First-principles data

When CsAsF<sub>6</sub> [R-3] is calculated with r2SCAN meta-GGA, the phonon cut-off frequency ν<sub>max</sub> is 722 cm-1, the highest long-wavelength LO phonon frequency ω<sub>LO</sub> is 722 cm-1, the DOS-weighted average phonon frequency ω<sub>av</sub> is 305 cm-1, the Debye temperature from the first moment of the phonon density of states is 586 K, the maximum phonon gap width Δω<sub>max</sub> is 146 cm-1 and the E<sub>ZPE</sub> is 56.8 meV/atom. When NaAgO [I4/mmm] is calculated with r2SCAN meta-GGA, the phonon cut-off frequency ν<sub>max</sub> is 558 cm-1, the highest long-wavelength LO phonon frequency ω<sub>LO</sub> is 551 cm-1, the DOS-weighted average phonon frequency ω<sub>av</sub> is 237 cm-1, the Debye temperature from the first moment of the phonon density of states is 455 K, the maximum phonon gap width Δω<sub>max</sub> is 33 cm-1 and the E<sub>ZPE</sub> is 44.1 meV/atom. When Zn<sub>4</sub>MnOS<sub>4</sub> [Cm] is calculated with r2SCAN meta-GGA, the phonon cut-off frequency ν<sub>max</sub> is 489 cm-1, the highest long-wavelength LO phonon frequency ω<sub>LO</sub> is 488 cm-1, the DOS-weighted average phonon frequency ω<sub>av</sub> is 226 cm-1, the Debye temperature from the first moment of the phonon density of states is 434 K, the maximum phonon gap width Δω<sub>max</sub> is 55 cm-1 and the E<sub>ZPE</sub> is 42.1 meV/atom. When half-Heusler ScPdSb [F-43m] is calculated with r2SCAN meta-GGA, the phonon cut-off frequency ν<sub>max</sub> is 250 cm-1, the highest long-wavelength LO phonon frequency ω<sub>LO</sub> is 230 cm-1, the DOS-weighted average phonon frequency ω<sub>av</sub> is 158 cm-1, the Debye temperature from the first moment of the phonon density of states is 304 K, the maximum phonon gap width Δω<sub>max</sub> is 28 cm-1 and the E<sub>ZPE</sub> is 29.4 meV/atom. We ran r2SCAN+U on ZnMnGeO<sub>4</sub> [Pnma] and found that its phonon cut-off frequency ν<sub>max</sub> is 814 cm-1, its highest long-wavelength LO phonon frequency ω<sub>LO</sub> is 814 cm-1, its DOS-weighted average phonon frequency ω<sub>av</sub> is 344 cm-1, its Debye temperature from the first moment of the phonon density of states is 659 K, its maximum phonon gap width Δω<sub>max</sub> is 138 cm-1 and its E<sub>ZPE</sub> is 63.9 meV/atom. When CaGeSe<sub>2</sub> [Pmn2<sub>1</sub>] is calculated with r2SCAN+rVV10, the phonon cut-off frequency ν<sub>max</sub> is 253 cm-1, the highest long-wavelength LO phonon frequency ω<sub>LO</sub> is 241 cm-1, the DOS-weighted average phonon frequency ω<sub>av</sub> is 133 cm-1, the Debye temperature from the first moment of the phonon density of states is 254 K, the maximum phonon gap width Δω<sub>max</sub> is 0 cm-1 and the E<sub>ZPE</sub> is 24.7 meV/atom. When La<sub>4</sub>MgSi<sub>3</sub>O<sub>13</sub> [P6<sub>3</sub>] is calculated with r2SCAN meta-GGA, the phonon cut-off frequency ν<sub>max</sub> is 1025 cm-1, the DOS-weighted average phonon frequency ω<sub>av</sub> is 401 cm-1, the Debye temperature from the first moment of the phonon density of states is 769 K, the maximum phonon gap width Δω<sub>max</sub> is 274 cm-1, the E<sub>ZPE</sub> is 74.5 meV/atom and the mass-specific isochoric heat capacity at 298 K is 0.436 J/(g K). We ran r2SCAN+rVV10 on CsLiHgS<sub>2</sub> [Cmme] and found that its phonon cut-off frequency ν<sub>max</sub> is 410 cm-1, its highest long-wavelength LO phonon frequency ω<sub>LO</sub> is 410 cm-1, its DOS-weighted average phonon frequency ω<sub>av</sub> is 170 cm-1, its Debye temperature from the first moment of the phonon density of states is 326 K, its maximum phonon gap width Δω<sub>max</sub> is 98 cm-1 and its E<sub>ZPE</sub> is 31.6 meV/atom. When KHSeO3 [P-1] is calculated with r2SCAN meta-GGA, the phonon cut-off frequency ν<sub>max</sub> is 3191 cm-1, the highest long-wavelength LO phonon frequency ω<sub>LO</sub> is 3191 cm-1, the DOS-weighted average phonon frequency ω<sub>av</sub> is 529 cm-1, the Debye temperature from the first moment of the phonon density of states is 1015 K, the maximum phonon gap width Δω<sub>max</sub> is 1850 cm-1 and the E<sub>ZPE</sub> is 98.4 meV/atom. We ran r2SCAN meta-GGA on Mg8B5N10I [Imma] and found that its phonon cut-off frequency ν<sub>max</sub> is 1876 cm-1, its highest long-wavelength LO phonon frequency ω<sub>LO</sub> is 1871 cm-1, its DOS-weighted average phonon frequency ω<sub>av</sub> is 515 cm-1, its Debye temperature from the first moment of the phonon density of states is 987 K, its maximum phonon gap width Δω<sub>max</sub> is 597 cm-1 and its E<sub>ZPE</sub> is 95.7 meV/atom. We ran r2SCAN+rVV10 on ordered AgIn<sub>0.5</sub>Ga<sub>0.5</sub>Te<sub>2</sub> [I-42m] (remark: may be too low, without LO-TO splitting) and found that its phonon cut-off frequency ν<sub>max</sub> is 220 cm-1. We ran r2SCAN+rVV10 on CuSb<sub>2</sub>Xe<sub>4</sub>F<sub>20</sub> [I-4] and found that its phonon cut-off frequency ν<sub>max</sub> is 671 cm-1, its highest long-wavelength LO phonon frequency ω<sub>LO</sub> is 671 cm-1, its DOS-weighted average phonon frequency ω<sub>av</sub> is 259 cm-1, its Debye temperature from the first moment of the phonon density of states is 497 K, its maximum phonon gap width Δω<sub>max</sub> is 60 cm-1 and its E<sub>ZPE</sub> is 48.2 meV/atom. We ran r2SCAN+rVV10 on Al<sub>2</sub>Se<sub>2</sub>S [I4<sub>1</sub>md] and found that its phonon cut-off frequency ν<sub>max</sub> is 518 cm-1, its highest long-wavelength LO phonon frequency ω<sub>LO</sub> is 515 cm-1, its DOS-weighted average phonon frequency ω<sub>av</sub> is 231 cm-1, its Debye temperature from the first moment of the phonon density of states is 444 K, its maximum phonon gap width Δω<sub>max</sub> is 66 cm-1 and its E<sub>ZPE</sub> is 43.0 meV/atom. When monoclinic Pb<sub>3</sub>(PO<sub>4</sub>)<sub>2</sub> is calculated with r2SCAN+rVV10, the phonon cut-off frequency ν<sub>max</sub> is 1106 cm-1, the highest long-wavelength LO phonon frequency ω<sub>LO</sub> is 1106 cm-1, the DOS-weighted average phonon frequency ω<sub>av</sub> is 394 cm-1, the Debye temperature from the first moment of the phonon density of states is 756 K, the maximum phonon gap width Δω<sub>max</sub> is 327 cm-1 and the E<sub>ZPE</sub> is 73.3 meV/atom. We ran r2SCAN meta-GGA on Hg2Ge2AsP3 [C2] (remark: may be too low, without LO-TO splitting) and found that its phonon cut-off frequency ν<sub>max</sub> is 372 cm-1. We ran r2SCAN meta-GGA on 4H-AlN and found that its phonon cut-off frequency ν<sub>max</sub> is 917 cm-1, its highest long-wavelength LO phonon frequency ω<sub>LO</sub> is 917 cm-1, its DOS-weighted average phonon frequency ω<sub>av</sub> is 532 cm-1, its Debye temperature from the first moment of the phonon density of states is 1021 K, its maximum phonon gap width Δω<sub>max</sub> is 35 cm-1 and its E<sub>ZPE</sub> is 99.0 meV/atom. In experiments on AlN (wurtzite, P63mc), the zone-centre LO phonon is 910 cm⁻¹ (polar optical phonon) and the Debye temperature is 962 K (for T < 300 K). When Eu2O3 [C2/m] is calculated with r2SCAN meta-GGA (remark: may be too low, without LO-TO splitting), the phonon cut-off frequency ν<sub>max</sub> is 515 cm-1. We ran r2SCAN meta-GGA on BaBiO<sub>3</sub> [Imma] (remark: has imaginary modes; may be too low, without LO-TO splitting) and found that its phonon cut-off frequency ν<sub>max</sub> is 492 cm-1. When GeRuS [Pmn2<sub>1</sub>] is calculated with r2SCAN meta-GGA, the phonon cut-off frequency ν<sub>max</sub> is 438 cm-1, the highest long-wavelength LO phonon frequency ω<sub>LO</sub> is 438 cm-1, the DOS-weighted average phonon frequency ω<sub>av</sub> is 246 cm-1, the Debye temperature from the first moment of the phonon density of states is 473 K, the maximum phonon gap width Δω<sub>max</sub> is 24 cm-1 and the E<sub>ZPE</sub> is 45.8 meV/atom. We ran r2SCAN meta-GGA on Sr6SnO8 [Fm-3m] and found that its phonon cut-off frequency ν<sub>max</sub> is 509 cm-1, its highest long-wavelength LO phonon frequency ω<sub>LO</sub> is 509 cm-1, its DOS-weighted average phonon frequency ω<sub>av</sub> is 255 cm-1, its Debye temperature from the first moment of the phonon density of states is 489 K, its maximum phonon gap width Δω<sub>max</sub> is 0 cm-1 and its E<sub>ZPE</sub> is 47.4 meV/atom. We ran r2SCAN meta-GGA on Y<sub>5</sub>Ta<sub>2</sub>O<sub>12</sub> [C2/m] (remark: has imaginary modes; may be too low, without LO-TO splitting) and found that its phonon cut-off frequency ν<sub>max</sub> is 770 cm-1. We ran r2SCAN+rVV10 on AlCl4 [C2/m] and found that its phonon cut-off frequency ν<sub>max</sub> is 549 cm-1, its DOS-weighted average phonon frequency ω<sub>av</sub> is 212 cm-1, its Debye temperature from the first moment of the phonon density of states is 406 K, its maximum phonon gap width Δω<sub>max</sub> is 51 cm-1, its E<sub>ZPE</sub> is 39.4 meV/atom and its mass-specific isochoric heat capacity at 298 K is 0.661 J/(g K). We ran r2SCAN+rVV10 on AgIn<sub>2</sub>AsTe<sub>2</sub> [I-4m2] (remark: may be too low, without LO-TO splitting) and found that its phonon cut-off frequency ν<sub>max</sub> is 216 cm-1. We ran r2SCAN+rVV10 on YInSe3 [R3m] and found that its phonon cut-off frequency ν<sub>max</sub> is 267 cm-1, its highest long-wavelength LO phonon frequency ω<sub>LO</sub> is 267 cm-1, its DOS-weighted average phonon frequency ω<sub>av</sub> is 138 cm-1, its Debye temperature from the first moment of the phonon density of states is 264 K, its maximum phonon gap width Δω<sub>max</sub> is 21 cm-1 and its E<sub>ZPE</sub> is 25.6 meV/atom. When 4H-NbSe<sub>2</sub> [P-6m2] is calculated with r2SCAN+rVV10, the phonon cut-off frequency ν<sub>max</sub> is 309 cm-1, the DOS-weighted average phonon frequency ω<sub>av</sub> is 169 cm-1, the Debye temperature from the first moment of the phonon density of states is 325 K, the maximum phonon gap width Δω<sub>max</sub> is 0 cm-1, the E<sub>ZPE</sub> is 31.5 meV/atom and the mass-specific isochoric heat capacity at 298 K is 0.281 J/(g K). In experiments on NbSe2 (P63/mmc), the Debye temperature is 210 K. When CoO [R-3m] is calculated with r2SCAN+U, the phonon cut-off frequency ν<sub>max</sub> is 552 cm-1, the highest long-wavelength LO phonon frequency ω<sub>LO</sub> is 545 cm-1, the DOS-weighted average phonon frequency ω<sub>av</sub> is 296 cm-1, the Debye temperature from the first moment of the phonon density of states is 568 K, the maximum phonon gap width Δω<sub>max</sub> is 0 cm-1 and the E<sub>ZPE</sub> is 55.0 meV/atom. In experiments on CoO (rock salt, Fm-3m), the Debye temperature is 515.5 K (single crystal, 295 K, from elastic constants, ultrasonic pulse). In experiments on CoO (rock-salt, Fm-3m), the zone-centre LO phonon is 552 cm⁻¹ (298 K, IR reflectance). When Sr<sub>3</sub>MgSi<sub>2</sub>O<sub>8</sub> [C2/c] is calculated with r2SCAN meta-GGA, the phonon cut-off frequency ν<sub>max</sub> is 1073 cm-1, the DOS-weighted average phonon frequency ω<sub>av</sub> is 395 cm-1, the Debye temperature from the first moment of the phonon density of states is 758 K, the maximum phonon gap width Δω<sub>max</sub> is 289 cm-1, the E<sub>ZPE</sub> is 73.5 meV/atom and the mass-specific isochoric heat capacity at 298 K is 0.542 J/(g K). We ran r2SCAN+U on RbWO(P<sub>2</sub>O<sub>7</sub>) [P2<sub>1</sub>/c] and found that its phonon cut-off frequency ν<sub>max</sub> is 1297 cm-1, its highest long-wavelength LO phonon frequency ω<sub>LO</sub> is 1297 cm-1, its DOS-weighted average phonon frequency ω<sub>av</sub> is 471 cm-1, its Debye temperature from the first moment of the phonon density of states is 904 K, its maximum phonon gap width Δω<sub>max</sub> is 162 cm-1 and its E<sub>ZPE</sub> is 87.7 meV/atom. We ran r2SCAN meta-GGA on BaCuScS<sub>3</sub> [Cmcm] and found that its phonon cut-off frequency ν<sub>max</sub> is 348 cm-1, its highest long-wavelength LO phonon frequency ω<sub>LO</sub> is 348 cm-1, its DOS-weighted average phonon frequency ω<sub>av</sub> is 186 cm-1, its Debye temperature from the first moment of the phonon density of states is 357 K, its maximum phonon gap width Δω<sub>max</sub> is 0 cm-1 and its E<sub>ZPE</sub> is 34.6 meV/atom. When RhF3 [R-3c] is calculated with r2SCAN meta-GGA, the phonon cut-off frequency ν<sub>max</sub> is 610 cm-1, the highest long-wavelength LO phonon frequency ω<sub>LO</sub> is 610 cm-1, the DOS-weighted average phonon frequency ω<sub>av</sub> is 336 cm-1, the Debye temperature from the first moment of the phonon density of states is 644 K, the maximum phonon gap width Δω<sub>max</sub> is 43 cm-1 and the E<sub>ZPE</sub> is 62.4 meV/atom. We ran r2SCAN+rVV10 on rhombohedral Bi<sub>2</sub>Te<sub>3</sub> and found that its phonon cut-off frequency ν<sub>max</sub> is 146 cm-1, its DOS-weighted average phonon frequency ω<sub>av</sub> is 83 cm-1, its Debye temperature from the first moment of the phonon density of states is 158 K, its maximum phonon gap width Δω<sub>max</sub> is 0 cm-1, its E<sub>ZPE</sub> is 15.4 meV/atom and its mass-specific isochoric heat capacity at 298 K is 0.153 J/(g K). In experiments on Bi2Te3 (R-3m), the Debye temperature is 165 K (from elastic constants, ultrasound). When KNa2BO3 [Pmmn] is calculated with r2SCAN meta-GGA, the phonon cut-off frequency ν<sub>max</sub> is 1340 cm-1, the highest long-wavelength LO phonon frequency ω<sub>LO</sub> is 1340 cm-1, the DOS-weighted average phonon frequency ω<sub>av</sub> is 394 cm-1, the Debye temperature from the first moment of the phonon density of states is 755 K, the maximum phonon gap width Δω<sub>max</sub> is 249 cm-1 and the E<sub>ZPE</sub> is 73.2 meV/atom.